Q: What does MACE-MPA-0 (machine-learned potential) give for CoZnO2 (Cm)?
A: The Hill-averaged shear modulus GH is 36.77 GPa, the Hill-averaged Young's modulus is 100.5 GPa, the highest zone-center phonon frequency of the computed cell is 460.6 1/cm, the isotropic Poisson ratio (VRH) is 0.367, the longitudinal sound velocity vl (polycrystalline) is 5.775 km s⁻¹ and the isotropic aggregate VS is 2.648 km s⁻¹.

Task: estimate the GGA-PBE result for WMoN2 (P-3m1) (+0.8% biaxial strain in the (0001) plane).
Answer: mean density of states in a window of roughly ±0.2 eV centred on EF 0.450 states/eV per atom, mean magnitude of the group velocity on the Fermi surface 7.131 10⁵ m/s, strain energy 2.529 meV per atom and avg. in-plane stress (+ = tension) 4.989 GPa

Q: What does DFT-LDA give for rutile SnO2 (P42/mnm) (+3% biaxial strain in the (001) plane, other dimensions held) (remark: doubtful)?
A: The lowest optical phonon frequency at Γ (imaginary shown as negative) is 138.3 1/cm.

Q: What does GGA-PBEsol give for SnGe4Se3Te2 (R3m) (remark: doubtful: the gap is so narrow that the bands may be inverted)?
A: The harmonic mean of the directional hole effective masses is 0.171 m_0.

Task: estimate the MEAM (force field) result for orthorhombic MnFe₂Co₂Ni₇ (Amm2) (-3.6% (001) biaxial strain).
Answer: strain energy 32.52 meV per atom and avg. in-plane stress (+ = tension) -13.17 GPa

Q: What does GGA-PBEsol give for cubic ordered Mg₀.₂₅Zn₀.₇₅S (Pm3̄m) (remark: doubtful)?
A: The mean density of states in a window of roughly ±0.2 eV centred on EF is 0.090 states/eV per atom.

Task: estimate the GGA-PBEsol result for trigonal NbZrC₂ (P3m1).
Answer: mass per unit volume 6.337 g cm⁻³, mean distance to the closest neighbouring atom 2.148 angstrom, lattice constant a 3.702 angstrom, c 18.38 angstrom and ⟨d⟩ from the Zr site to its 4 NNs 2.236 angstrom

Task: estimate the GGA-PBEsol result for AlB2-type ThAl₂.
Answer: bulk modulus B 92 GPa

Task: estimate the r²SCAN result for spinel Y2CdS4 (Fd-3m) (at 1.5 GPa).
Answer: electron effective mass 0.26 m_0

Q: What does GGA-PBEsol give for rhombohedral NbHfCN (R3m)?
A: The volume is 11.3 A^3/atom.

Task: estimate the TASK result for SiC (P3m1).
Answer: electron effective mass 0.34 m_0
In the lab, SiC (alpha, wurtzite, P63mc) shows an electron mass of 0.6 m_e (300 K).

Q: What does rSCAN give for cubic HfO₂?
A: The volume is 10.7 A^3/atom.
When it is measured, the volume is 11.15 Å³/atom (diffraction).

Q: What does SevenNet-0 (machine-learned potential) give for tetragonal ScIrSi₃ (I4mm)?
A: The elastic stiffness coefficient c44 is 20.65 GPa, the isotropic Poisson ratio (VRH) is 0.418, the longitudinal sound velocity vl (polycrystalline) is 4.908 km s⁻¹, the isotropic aggregate VS is 1.839 km s⁻¹ and the Debye temperature from elastic constants is 245.8 K.

Task: estimate the GGA-PBE result for trigonal Zr₂NbN₃ (P3̄m1).
Answer: mean density of states in a window of roughly ±0.2 eV centred on EF 0.370 states/eV per atom

Task: estimate the rigid-ion Morse (force field) result for orthorhombic TiSi₂O₆ (C222) (+1% (001) biaxial strain).
Answer: volume 15.6 A^3/atom

Task: estimate the r²SCAN result for K2TiMoS6 (P4/mmm) (at 6 GPa).
Answer: volume 20.3 A^3/atom